Calculated properties

We ran PBE on galena (lead sulfide) (+1.5% [001] uniaxial strain, lateral dimensions fixed) (remark: without LO-TO splitting) and found that its maximum zone-center phonon frequency (no LO-TO splitting) is 55 cm^-1. Experiment gives unstrained PbS (Fm-3m) a highest zone-centre phonon of 65 cm⁻¹ (at 300 K).
When yttrium oxytelluride (Y2O2Te) (I4/mmm) is calculated with PBEsol, the conduction-band effective mass is 1.97 m_e.
We ran PBEsol on delta-niobium nitride (remark: doubtful) and found that its Fermi-surface average of vF is 8.461 10⁵ m/s.
When NiCuAl (P3m1) is calculated with PBEsol, the volume is 12.0 Å³ per atom.
When LaRu3Si2 (P6/mmm) (initialized in the P6/mmm phase) is calculated with LDA, the density of electronic states g(E) within roughly 0.4 eV on either side of the Fermi level is 0.830 states/eV per atom.
We ran PET-MAD-S 1.6 (machine-learned potential) on ordered PbS0.5Te0.5 (P3m1) and found that its volume is 31.8 Å³ per atom.
We ran PBEsol on HfZrSi2O8 (I-4m2) (-1% biaxial strain in the (110) plane) and found that its calculated energy band gap is 4.78 eV.
When beta-cristobalite silica (Fd-3m) is calculated with r²SCAN, the volume is 16.9 Å³ per atom. In experiments on it, the volume is 15.04 Å³/atom (diffraction).
We ran MACE-MPA-0 (machine-learned potential) on ordered MgSe0.75S1.25 (P1) and found that its K0 is 46 GPa.
When Al2TeSe (R3m) is calculated with PBE+D2, the calculated energy band gap is 0.98 eV.
When ordered W0.5Mo0.5Te2 (P-6m2) (ε_biax = +3% in the (0001) plane) is calculated with optB88-vdW, the E(ε) − E(0) is 20.71 meV atom⁻¹ and the average in-plane stress (tensile positive) is 3.847 GPa.
We ran PBE on a sheet of Mg2SnBr6 (+3% biaxial strain in its plane) and found that its CBM depth below vacuum is 3.69 eV.
We ran PET-OMat-S (machine-learned potential) on WReSe4 (P-6m2) (remark: doubtful: it includes the strain energy of another functional's geometry) and found that its enthalpy of formation is -0.32 eV per atom.
When CsRbHfI6 (F-43m) is calculated with PBE (remark: doubtful), the reciprocal of the direction-averaged inverse hole effective mass is 1.003 m_e.
When CLYC (CLYC) (uniaxial strain ε = +2% along [110]) is calculated with HSE06, the calculated energy band gap is 6.36 eV. In the lab, unstrained Cs2LiYCl6 (Fm-3m) shows a band gap of 7.5 eV (estimate from optical spectroscopy).
We ran MACE-MPA-0 (machine-learned potential) on Nb2MnFe (P4/mmm) and found that its enthalpy of formation is -0.11 eV per atom.